First-principles data

When KGaGeSeS₃ (P1, #1) is calculated with mBJ, the calculated smallest valence-to-conduction band gap at the same k-point is 3.500 eV.

We ran DFT-HSE06 on Mg₃Hg₂ZnS₆ (P3m1, #156) (using the Cd₃Hg₂ZnS₆ cell parameters) and found that its calculated smallest valence-to-conduction band gap at the same k-point is 1.506 eV.

We ran DFT-r2SCAN on In2Al2PSb3 (P-4m2) and found that its calculated energy gap is 0.8 eV.

When SrCoF₆ (R3̄m, #166) (+2.25% strain along [11̄00], no Poisson relaxation) is calculated with DFT-PBEsol, the net spin moment is 0.1 μB/atom.

We ran DFT-PBEsol on B₇NSb₆ (R3, #146) and found that its elastic Debye temperature θD is 510.7 K.

When Si₅C₃ (I4̄2m, #121) is calculated with DFT-HSE06, the calculated energy gap is 0.9 eV.

We ran DFT-HSE06 on Y₂GeMoO₈ (I4̄, #82) and found that its calculated smallest valence-to-conduction band gap at the same k-point is 4.170 eV.

When MgCd₂Zn₂Te₅ (R3m, #160) is calculated with PET-OMat-S (machine-learned potential), the C44 is 13.30 GPa, the VRH Poisson's ratio is 0.319, the speed of sound (longitudinal, polycrystalline) is 3.332 km s⁻¹, the transverse elastic wave velocity in the polycrystal is 1.717 km s⁻¹ and the elastic Debye temperature θD is 178.0 K.

We ran DFT-HSE06 on Ga₆AlAsSb₆ (Imm2, #44) (+0.5% uniaxial deformation along [100]) and found that its lowest zone-center optical phonon frequency (negative if imaginary) is 41.73 cm-1.

We ran SOGGA on Sn₃GeO₈ (R3̄, #148) and found that its calculated energy gap is 0.9 eV.

We ran DFT-PBEsol on Al4AsSbBi2 (P2/m) (at 1.5 GPa) and found that its lattice constant a is 6.754 angstrom, its b is 3.867 angstrom, its c lattice constant is 7.233 angstrom, its ρ is 6.668 g/cm3, its avg. NN distance rNN is 2.737 angstrom and its minimum distance from Al to its nearest neighbors is 2.643 angstrom.

When In2Te3 (P21/m) is calculated with rev-vdW-DF2, the calculated energy gap is 0.2 eV. Experimentally, In2Te3 (F-43m) has a band gap of 1.0 eV (298 K).

When CdIn2S4 (I-42m) (+3% shear strain between [001] and [100]) is calculated with DFT-PBEsol, the lowest zone-center optical phonon frequency (negative if imaginary) is 66.80 cm-1.

When L10 NiPt (P4/mmm, #123) is calculated with DFT-PBEsol, the density of states within about 0.4 eV of the Fermi energy is 1.492 states/eV per atom, the spin polarization P close to the Fermi level is -33.66 % and the largest local magnetic moment (spin contribution) is 0.719 μB. When Ni0.5Pt0.5 (alloy, Fm-3m) is measured, the ordered moment is 0.28 μB (for Ni, magnetic diffuse neutron scattering).

When Ba₄BiSb₃O₁₀ (P1, #1) is calculated with DFT-HSE06, the volume is 19 Å3/atom.

When CaCu2Sn (P4/mmm) is calculated with DFT-HSE06, the compression modulus is 58 GPa.

When In2GaPAs2 (P3m1) is calculated with PET-OMat-S (machine-learned potential), the Voigt–Reuss–Hill shear modulus is 28.50 GPa, the polycrystalline Young's modulus (Hill) is 72.46 GPa, the C11 is 95.38 GPa, the C12 is 32.95 GPa, the C13 is 28.29 GPa and the C33 is 105.5 GPa.

When MgAgZn2Se4 (I-42m) is calculated with r2SCAN+SOC, the calculated energy gap is 0.0 eV.

We ran PBEsol+SOC on SrCaMn₄Ge₄ (Cmmm, #65) and found that its density of states within about 0.2 eV of the Fermi energy is 0.805 states/eV per atom, its largest local magnetic moment (spin contribution) is 3.213 μB and its maximum absolute local orbital moment is 0.022 μB.

When Sc₃ZnS (Pm3̄m, #221) is calculated with DFT-HSE06, the lowest zone-center optical phonon frequency (negative if imaginary) is 60.88 cm-1.

We ran DFT-r2SCAN on B3NP2 (Imm2) (+1.5% uniaxial strain along [010]) and found that its maximum first-shell bond length around boron is 1.743 angstrom and its average strain perpendicular to the loading direction is -0.196 %.

We ran DFT-PBEsol on KCa₂InI₆ (R3, #146) and found that its C33 is 19.33 GPa, its C44 is 7.98 GPa, its VRH Poisson's ratio is 0.354, its speed of sound (longitudinal, polycrystalline) is 2.516 km s⁻¹, its transverse elastic wave velocity in the polycrystal is 1.196 km s⁻¹ and its elastic Debye temperature θD is 115.3 K.

When InGaAs₂ (Cm, #8) is calculated with DFT-PBEsol, the ΔHf is -0.2 eV atom⁻¹.

When Al₂HfO₅ (Cmcm, #63) is calculated with r2SCAN+D3(BJ), the static relative permittivity is 41.